DFT-PBEsol run on Ca4PbTe5 in I4/mmm, tetragonal finished: mean atomic volume = 31.7 Å^3/atom
hybrid DFT (HSE06) run on Fr2MoCuI6 in Fm-3m, cubic, 1 GPa (remark: not the ground state) finished: lattice parameter a = 11.42 Å, mass per unit volume = 6.103 g cm⁻³, mean nearest-neighbour (NN) spacing = 3.067 Å, shortest bond length from Cu to its first coordination sphere = 2.894 Å, first-shell Cu bond distance (max.) = 2.894 Å, (V − V_0)/V_0 = -4.149 %
LAK run on CdAl4As4Te in R3m, rhombohedral finished: effective mass of electrons = 0.37 m0
HSE06+D3(BJ) run on TiPtS2Se2 in P-3m1, trigonal (remark: doubtful) finished: theoretical minimum direct energy gap = 0.456 eV
PET-OMAD-S (machine-learned potential) run on Y2Pt3PdZn2 in P3m1, trigonal finished: ΔH_f = -0.91 eV per atom
DFT-PBEsol run on SnPtTe4 in Imma, orthorhombic (remark: without LO-TO splitting) finished: highest optical phonon frequency at Γ = 177 cm⁻¹
AM05 run on RhPt3 in Pm-3m finished: mean atomic volume = 14.6 Å^3/atom
PBEsol0 run on SnCl4 in I-42m, tetragonal finished: theoretical bandgap energy = 5.69 eV
DFT-PBEsol run on Lu2Hf2O5Se2 in I4/mmm finished: effective mass of electrons = 0.60 m0
DFT (r2SCAN) run on BaSr3Ni4Si4 in I4mm, tetragonal, (100) plane strained biaxially by +2.25% (remark: without LO-TO splitting) finished: highest optical phonon frequency at Γ = 353 cm⁻¹
HISS run on La2RuGaSb in P4/mmm, tetragonal finished: density of electronic states g(E) within roughly 0.2 eV on either side of the Fermi level = 0.220 states/eV per atom
optB88-vdW run on Pb5SSeTe3 in R3m, rhombohedral finished: theoretical bandgap energy = 0.55 eV
BEEF-vdW run on OsIr3 in Cmmm finished: theoretical bandgap energy = 0.00 eV
DFT (r2SCAN) run on GeN3Cl in P21/m, monoclinic (remark: doubtful: it relaxed to a cell whose proportions differ from the given one's by over 8%; without LO-TO splitting) finished: highest optical phonon frequency at Γ = 2189 cm⁻¹
PET-OMAD-S (machine-learned potential) run on CdGa4P4S in R3m finished: lowest zone-centre optic mode frequency (negative when imaginary) = 41.74 cm⁻¹, average κ_L at 300 K = 21.12 W/m·K, κ_L perpendicular to c at 300 K = 26.20 W/m·K, c-axis lattice thermal conductivity at 300 K = 10.96 W/m·K, mean phonon thermal conductivity κ_ph at 300 K, excluding phonon-isotope scattering = 22.53 W/m·K
hybrid DFT (HSE06) run on CaTe in P63/mmc, hexagonal, uniaxial strain ε = +0.5% along [1-100] finished: theoretical bandgap energy = 2.47 eV [measured: unstrained CaTe (Fm-3m): optical gap 4.1 eV]
DFT (r2SCAN) run on CuAl2-type Zr2Ni finished: ΔH_f = -0.31 eV per atom [measured: formation enthalpy -93.61 kJ/mol (298 K, direct synthesis calorimetry)]
r²SCAN+D3(BJ)-ATM run on Ta2SbAsO10 in P-4 (remark: doubtful) finished: direction-averaged hole mass m_h (harmonic mean) = 2.795 m0
MACE-MPA-0 (machine-learned potential) run on Ti6CuSn2 in P-62m, hexagonal finished: incompressibility = 117 GPa
rVV10 run on InSe in C2/m, +0.75% biaxial strain in the (100) plane (remark: doubtful: it relaxed to a cell whose proportions differ from the given one's by over 8%) finished: strain-induced change in total energy = 0.498 meV atom⁻¹, mean in-plane normal stress in the tension-positive convention = 0.375 GPa
DFT (LDA) run on TaAu5 in C2/m, monoclinic, 3 GPa finished: mean atomic volume = 16.5 Å^3/atom
DFT (r2SCAN) run on fluorite-type BaBr2 finished: theoretical bandgap energy = 5.21 eV
DFT-PBEsol run on Co2C in Pnnm, orthorhombic finished: lowest zone-centre optic mode frequency (negative when imaginary) = 145.8 cm⁻¹
OFR2 run on CuAl4Si in R-3m finished: density of electronic states g(E) within roughly 0.2 eV on either side of the Fermi level = 0.293 states/eV per atom